Calculated properties

PBEsol+DMFT gives NaScTi2O6 in #146 a maximum long-time d-shell magnetic moment in the paramagnetic phase of 0.043 μB and a maximum short-time (τ = 0) d-shell moment of 1.180 μB.

DFT-PBEsol predicts that ScPS in #129 has a heat of formation of -1.52 eV per atom.

Measurements on unstrained Sr2Sb2O2S3 (P21/c) find a band gap of 2.44 eV (powder, diffuse reflectance). DFT-HSE06 predicts that Sr2Sb2O2S3 in C2/m (+2.4% biaxial strain in the (001) plane, other dimensions held) has a computed band gap of 1.64 eV.

r2SCAN+rVV10 predicts that ScPdSn in #216 (lattice parameters set to ScNiSn values) has a computed band gap of 0.00 eV.

HSE06+BSE gives RbO2Cl in #15 an exciton binding energy (lowest direct state) of 3.887 eV and an energy of the lowest optically active exciton of 3.204 eV.

DFT-r2SCAN predicts that Si3Se4 in #55 (ε = +1.6% along [010], all other strain components zero) (remark: doubtful: a control may not isolate what it is meant to, or may not be quite as described) has an E_strain of 3.035 meV per atom and a stress along the uniaxial loading direction (positive for tension) of -0.312 GPa.

DFT-HSE06 predicts that Ag2CrInO4 in #12 (remark: not the ground state) has a maximum atom-resolved spin moment of 2.895 μB.

WC predicts that SrPbF6 in #225 has a heat of formation of -2.70 eV per atom.

DFT-r2SCAN gives TaTi2SiC4 in P3m1 (-1.6% uniaxial strain along [0001]) a V/N of 12.6 Å^3/atom.

DFT-PBEsol gives Be2Zn3Se4Te in R3m (-3% biaxial strain in the (11-20) plane, other dimensions held) a min. optical phonon freq. at Γ (imag. as negative) of 36.84 cm^-1.

DFT-HSE06 gives Hf3Zn2In in #123 (under uniaxial strain of +1% in the [001] direction) a computed band gap of 0.00 eV.

DFT-PBEsol predicts that ScGe in Cmcm has a min. optical phonon freq. at Γ (imag. as negative) of 113.7 cm^-1.